First-principles data

With PBEsol, we obtain for the Au-Ag-Pd-In compound AuAg2PdIn (R3m) (biaxially strained by -2.4% in the (0001) plane) a density of electronic states g(E) within roughly 0.2 eV on either side of the Fermi level of 0.309 states/eV per atom, an E_strain of 9.566 meV/atom and an average in-plane stress (tensile positive) of -4.096 GPa. With PBE, we obtain for the Pb-Bi compound PbBi (C2/m) (biaxially strained by -0.8% in the (001) plane) a density of electronic states g(E) within roughly 0.2 eV on either side of the Fermi level of 0.564 states/eV per atom, an E_strain of 0.098 meV/atom and an average in-plane stress (tensile positive) of -0.040 GPa. With PBE, we obtain for the Ag-Cu-Sn compound Ag2CuSn (Pmn21) a density of electronic states g(E) within roughly 0.2 eV on either side of the Fermi level of 0.272 states/eV per atom. Calculations on Sc3W3Bi2 (Amm2) (at 2 GPa) with r²SCAN yield a density of electronic states g(E) within roughly 0.2 eV on either side of the Fermi level of 0.858 states/eV per atom. Experiment gives CrSb (P63/mmc) an ordered moment of 2.7 μB (B8_1 (NiAs type), for Cr, given as 2S, below Neel point, neutron diffraction). With LDA (VWN), we obtain for NiAs-type chromium monoantimonide (P63/mmc) a density of electronic states g(E) within roughly 0.2 eV on either side of the Fermi level of 0.639 states/eV per atom, an average v_F of 4.144 10⁵ m/s, a spin polarisation near the Fermi level of 20.04 % and a largest local magnetic moment (spin contribution) of 2.391 μ_B. Calculations on GePb3C3Sn (Pm) (-2% biaxial strain in the (100) plane) with PBE yield a density of electronic states g(E) within roughly 0.2 eV on either side of the Fermi level of 0.204 states/eV per atom, an E_strain of 7.998 meV/atom and an average in-plane stress (tensile positive) of -2.942 GPa. With r²SCAN, we obtain for a sheet of TiSnSe4 (remark: doubtful) a density of electronic states g(E) within roughly 0.2 eV on either side of the Fermi level of 0.174 states/eV per atom. Calculations on ZrNiSi2 (Pmn21) with PBE yield a density of electronic states g(E) within roughly 0.2 eV on either side of the Fermi level of 0.308 states/eV per atom. With LDA+SOC, we obtain for the La-In compound LaIn3 (Pm-3m) a density of electronic states g(E) within roughly 0.2 eV on either side of the Fermi level of 0.526 states/eV per atom. With AM05, we obtain for NbTi3Si2Ge2 (Pmmm) (uniaxial strain ε = +2.25% along [010]) (remark: doubtful: the k-mesh, or the interpolation on it, may be too coarse) a density of electronic states g(E) within roughly 0.2 eV on either side of the Fermi level of 0.626 states/eV per atom. Calculations on Nb2AsP (Imm2) (-0.75% biaxial strain in the (001) plane) with revTPSS yield a density of electronic states g(E) within roughly 0.2 eV on either side of the Fermi level of 0.168 states/eV per atom. Calculations on TiNi2Cu (Fm-3m) (on the lattice of TiNi2Au) with PBEsol yield a density of electronic states g(E) within roughly 0.2 eV on either side of the Fermi level of 0.969 states/eV per atom, an average v_F of 3.264 10⁵ m/s and a largest local magnetic moment (spin contribution) of 0.000 μ_B. Calculations on the iridium platinum nickel silicide IrPtNi2Si4 (Pm) (uniaxial strain ε = -1% along [001]) with r²SCAN yield a density of electronic states g(E) within roughly 0.2 eV on either side of the Fermi level of 0.252 states/eV per atom, an E_strain of 0.913 meV/atom and a stress along the uniaxial loading direction (positive for tension) of -2.120 GPa. Calculations on Li2Be2CTe (P4mm) (at 15 GPa) with PBEsol+D3 yield a density of electronic states g(E) within roughly 0.2 eV on either side of the Fermi level of 0.158 states/eV per atom. Calculations on the bismuth antimonide Bi3Sb (Cm) with revPBE (remark: doubtful) yield a density of electronic states g(E) within roughly 0.2 eV on either side of the Fermi level of 0.087 states/eV per atom. Calculations on SrScSn2Si2 (Amm2) with LDA yield a density of electronic states g(E) within roughly 0.2 eV on either side of the Fermi level of 0.428 states/eV per atom. Calculations on HfZrTi2NbN5 (Imm2) (uniaxial strain ε = -1% along [010]) with r²SCAN yield a density of electronic states g(E) within roughly 0.2 eV on either side of the Fermi level of 0.404 states/eV per atom, an E_strain of 2.094 meV/atom and a stress along the uniaxial loading direction (positive for tension) of -5.995 GPa. Calculations on hcp Ru (P63/mmc) with WC yield a density of electronic states g(E) within roughly 0.2 eV on either side of the Fermi level of 0.782 states/eV per atom and an average v_F of 6.913 10⁵ m/s. With r²SCAN, we obtain for Nb2Se5 (I4/mmm) (at 2 GPa) a density of electronic states g(E) within roughly 0.2 eV on either side of the Fermi level of 0.467 states/eV per atom. Calculations on the hafnium zirconium niobium silicide HfZrNb2Si4 (Pmm2) with PBE yield a density of electronic states g(E) within roughly 0.2 eV on either side of the Fermi level of 0.439 states/eV per atom. Calculations on PbIn (R-3m) (on the lattice of HgIn) with LDA yield a density of electronic states g(E) within roughly 0.2 eV on either side of the Fermi level of 0.431 states/eV per atom and an average v_F of 13.63 10⁵ m/s. In the lab, TiCo2Al (Fm-3m) shows an ordered moment of 0.35 μB (for Co). With rSCAN, we obtain for the Ti-Co-Al compound TiCo2Al (P4/mmm) a density of electronic states g(E) within roughly 0.2 eV on either side of the Fermi level of 0.308 states/eV per atom, an average v_F of 4.347 10⁵ m/s, a spin polarisation near the Fermi level of 94.56 % and a largest local magnetic moment (spin contribution) of 0.859 μ_B. With r²SCAN, we obtain for NbWCN (Pmm2) a density of electronic states g(E) within roughly 0.2 eV on either side of the Fermi level of 0.101 states/eV per atom. Calculations on HfN (hafnium(III) nitride) (P63mc) with PBE yield a density of electronic states g(E) within roughly 0.2 eV on either side of the Fermi level of 0.733 states/eV per atom, an average v_F of 3.679 10⁵ m/s and a relative total energy (P63/mmc phase taken as zero) of 417.9 meV/atom. With PBEsol, we obtain for PtNi5 (Pmmm) (-3% uniaxial strain along [001], other dimensions held) a density of electronic states g(E) within roughly 0.2 eV on either side of the Fermi level of 1.615 states/eV per atom, a spin polarisation near the Fermi level of -74.73 % and a largest local magnetic moment (spin contribution) of 0.679 μ_B. In experiments on Pt (Fm-3m), the shear modulus is 64 GPa (fcc), the Young's modulus is 167 GPa (293 K), the C11 is 346 GPa (single crystal) and the C12 is 245.8 GPa (single crystal, 300 K, inelastic X-ray scattering). Calculations on face-centered cubic platinum with PBE yield a density of electronic states g(E) within roughly 0.2 eV on either side of the Fermi level of 1.885 states/eV per atom, an average v_F of 4.119 10⁵ m/s, a shear modulus (VRH average) of 56.74 GPa, a modulus of elasticity (Hill average) of 158.4 GPa, a second-order elastic constant C11 of 312.8 GPa and a second-order elastic constant C12 of 222.8 GPa. Calculations on the Ag-Cu-Ni-Sn compound AgCuNiSn (Pmm2) (uniaxial strain ε = +1.5% along [001]) with PBE yield a density of electronic states g(E) within roughly 0.2 eV on either side of the Fermi level of 0.432 states/eV per atom, an E_strain of 0.672 meV/atom and a stress along the uniaxial loading direction (positive for tension) of 1.052 GPa. Calculations on the titanium platinum telluride TiPtTe4 (P2/m) with PBE+D3(BJ) yield a density of electronic states g(E) within roughly 0.2 eV on either side of the Fermi level of 0.586 states/eV per atom, a spin polarisation near the Fermi level of 20.01 % and a largest local magnetic moment (spin contribution) of 0.188 μ_B. With PBE, we obtain for the W-Cu compound WCu (R-3m) a density of electronic states g(E) within roughly 0.2 eV on either side of the Fermi level of 0.616 states/eV per atom and an average v_F of 5.647 10⁵ m/s. With r2SCAN+rVV10, we obtain for Sb2CoNiO6 (P4mm) a density of electronic states g(E) within roughly 0.2 eV on either side of the Fermi level of 0.281 states/eV per atom, a spin polarisation near the Fermi level of 15.73 % and a largest local magnetic moment (spin contribution) of 1.227 μ_B. Calculations on BAlSb2 (R3m) (biaxially strained by -1% in the (0001) plane) with PBE yield a density of electronic states g(E) within roughly 0.2 eV on either side of the Fermi level of 0.063 states/eV per atom, an E_strain of 1.994 meV/atom and an average in-plane stress (tensile positive) of -1.319 GPa. With LDA, we obtain for TaNiAl2 (I4/mmm) a density of electronic states g(E) within roughly 0.2 eV on either side of the Fermi level of 0.830 states/eV per atom and an average v_F of 2.658 10⁵ m/s.